Computed values

r²SCAN+U predicts that monoclinic Li4FeSi2O7 (space group Cc) has a calculated band gap of 3.15 eV.
r2SCAN meta-GGA gives PdTi3S6 (space group R-3) a field gradient Vzz (S) of 4.86 ×10²¹ V/m², a field gradient's asymmetry (S) of 0.13, a quadrupole coupling size (S) of 8.16 MHz and a highest NQR line (S) of 4.09 MHz.
r2SCAN meta-GGA predicts that hexagonal Ti4ZnSbN2 (space group P-6m2) has a nearest neighbours (Ti–N) of 2.09 Å, a nearest neighbours (Ti–Zn) of 2.83 Å and a nearest neighbours (Ti–Sb) of 2.84 Å.
r2SCAN meta-GGA gives Ca5Si2As6 (space group Pbam) a distance to the next valence band of 0.00 eV.
r2SCAN meta-GGA gives monoclinic Y3Re2O10 (space group C2/m) a nearest neighbours (Re–O) of 1.86 Å and a nearest neighbours (Y–O) of 2.25 Å.
r2SCAN meta-GGA predicts that cubic Sc12Ni6Sn (space group Im-3) has a magnetisation of 0.046 T and a spin polarisation at Fermi level of -32 %.
r²SCAN+rVV10 predicts that orthorhombic PaSe5 (space group Cmcm) has a permittivity at 633 nm (ε1) of 8.8 and a permittivity at 633 nm (ε2) of 4.8.
r²SCAN + SOC predicts that Li3LaSb2 (space group P-3m1) has a valence split off energy of 0.59 eV, a valence spin splitting of 0.00 meV, a valence spin splitting coefficient α of 0.00 eV Å, a conduction spin splitting of 0.00 meV and a conduction spin splitting coefficient α of 0.00 eV Å.
r²SCAN shifted to the HSE06 gap gives cubic Cs2ZnOs(CN)6 (space group Fm-3m) an onset of direct absorption at 10 per μm of 5.74 eV, a direct absorption at 589 nm of 0.00 per μm and an efficiency of an ideal solar cell 0.5 μm thick by direct absorption of 0.0 %.
HSE06 hybrid DFT predicts that triclinic Yb2(C2O4)(HPO3)2·4H2O (space group P-1) has a calculated band gap of 4.67 eV.
In the lab, C7H8O5 (C2/c) shows a volume of 9.26 Å³/atom (diffraction). r²SCAN+rVV10 gives C7H8O5 (space group C2/c) a volume of 8.6 Å³/atom.
r2SCAN meta-GGA predicts that orthorhombic Ni2AuSn (space group Pmmn) has a nearest neighbours (Ni–Sn) of 2.62 Å and a nearest neighbours (Ni–Au) of 2.64 Å.